Computed values

Sc2InN3 (P-3m1) (-1% biaxial strain in the (10-10) plane) was studied in r²SCAN+D3(BJ) (remark: doubtful), where its CBM effective mass equals 0.56 m₀. Mo2S3Se (P3m1, no. 156) (biaxially strained by +3% in the (0001) plane, cell otherwise fixed) was studied in GFN1-xTB (tight binding) (remark: doubtful: it relaxed to a cell whose proportions differ from the given one's by over 8%), where its CBM effective mass equals 0.80 m₀. Within PBE, InGa3N4 (R3m) is found to have an orientationally averaged effective hole mass (harmonic average) of 0.260 m₀. FeCoPtNi (Pmmm, no. 47) (-1.5% uniaxial strain parallel to [010]) was studied in EAM (force field), where its volume equals 11.7 Å^3/atom. Dy11V4Hg9 (Cmmm, no. 65) was studied in PBE, where its formation energy per atom equals -0.17 eV atom⁻¹. Within PBE, CsLi3S2 (P-3m1, no. 164) (biaxially strained by +2% in the (0001) plane) is found to have a computed band-gap energy of 2.68 eV. Within PBEsol, KMgSb (P4/nmm, no. 129) (biaxially strained by -4.5% in the (110) plane, cell otherwise fixed) is found to have an orientationally averaged effective hole mass (harmonic average) of 0.493 m₀. AuIn (Cmmm, no. 65) (at 1.5 GPa) was studied in PW91, where its average DOS within approximately ±0.2 eV of the Fermi level equals 0.271 states/eV per atom and its average band velocity magnitude at E_F equals 12.82 10⁵ m/s. Within LDA (VWN), MnP-type FeP is found to have a net spin moment of 0.00 μ_B/atom. HfZrSi2O8 (I-4m2, no. 119) was studied in PBEsol, where its volume equals 10.8 Å^3/atom. WMoS2Te2 (Cm) (+1.5% biaxial strain in the (100) plane) was studied in LDA, where its CBM effective mass equals 0.53 m₀. Bi2O3 (P42/mcm, no. 132) was studied in PBEsol, where its volume equals 16.7 Å^3/atom. When Bi2O3 (P-421c) is measured, the volume is 16.91 Å³/atom (diffraction). HfZrSe4 (I-4m2) (+3% uniaxial strain along [001]) was studied in PBEsol, where its volume equals 26.0 Å^3/atom. Within PBEsol, Pb2HfSnO6 (I4mm, no. 107) (at 6 GPa) is found to have a CBM effective mass of 0.30 m₀. Within PBE+D3, MgZnPF (P-6m2, no. 187) is found to have a CBM effective mass of 0.28 m₀. GaInO3 (R32, no. 155) was studied in PBEsol, where its formation energy per atom equals -1.77 eV atom⁻¹. Within r²SCAN+D3(BJ), BaSrBi2Sb2 (Cm) (remark: doubtful: it includes the strain energy of another functional's geometry) is found to have a formation energy per atom of -0.67 eV atom⁻¹. Within GFN1-xTB (tight binding), GeSi7 (Pmm2) is found to have a CBM effective mass of 0.35 m₀. Within PBEsol, LiMg2 (P-3m1, no. 164) is found to have a compression modulus of 28 GPa. Sn4C3Ge (R3m, no. 160) was studied in PET-OMat-S (machine-learned potential) (remark: doubtful: it includes the strain energy of another functional's geometry), where its formation energy per atom equals 0.74 eV atom⁻¹. 2H-PbI2 (P-3m1, no. 164) (biaxially strained by -3% in the (0001) plane) was studied in rev-vdW-DF2, where its energy difference ΔE with respect to the unstrained lattice equals 6.686 meV/atom and its average in-plane stress (tensile positive) equals -0.873 GPa. rutile SnO2 (P42/mnm) (+2% biaxial strain in the (001) plane) was studied in PBE, where its relative change in the (001) interplanar spacing equals -1.253 %. ScIn2GaN4 (Cm, no. 8) (at 7.5 GPa) was studied in PBEsol, where its lattice parameter a equals 12.33 Å, its b-axis length equals 3.376 Å, its c equals 5.848 Å, its crystal density equals 6.177 g/cm3 and its average nearest-neighbor distance equals 2.007 Å. Within PBEsol, NiPt (Pm-3m, no. 221) (at the lattice parameters of NiHg) is found to have a computed band-gap energy of 0.00 eV. In the lab, unstrained Pt0.5Ni0.5 (alloy, disordered fcc, Fm-3m) shows a band gap of 0 eV (a metal, no gap). Li5TaS5 (C2/m, no. 12) was studied in PBE, where its avg. 1NN shell distance (S site) equals 2.497 Å. Within vdW-DF-C09, B2 IrAl (Pm-3m) is found to have a volume of 13.6 Å^3/atom. Within PBE, Cu3Sn (Pmmn, no. 59) (at 9 GPa) is found to have a volume of 13.6 Å^3/atom. Measurements on Cu3Sn (Pmmn) at ambient pressure find a volume of 14.05 Å³/atom (diffraction). LiOsCa2O6 (Fm-3m, no. 225) was studied in r²SCAN, where its average DOS within approximately ±0.2 eV of the Fermi level equals 0.414 states/eV per atom. Within GW (G0W0 from PBE), ZrTiO4 (I-4m2, no. 119) is found to have a computed band-gap energy of 3.84 eV. Measurements on ZrTiO4 (alloy, Pbcn) find a band gap of 3.65 eV (diffuse reflectance at room temperature). Within PBE0@PBE, a sheet of Bi5SbSeTe8 (+1.5% uniaxial strain along a shortest lattice vector) is found to have a VBM depth below vacuum of 5.84 eV. Within PBEsol, BaCaHf2O6 (P4/mmm, no. 123) (remark: doubtful) is found to have an orientationally averaged effective hole mass (harmonic average) of 1.207 m₀. NiCu (Cmmm, no. 65) was studied in PET-OMat-S (machine-learned potential), where its energy per atom referenced to the CuPt-type structure equals 52.28 meV/atom.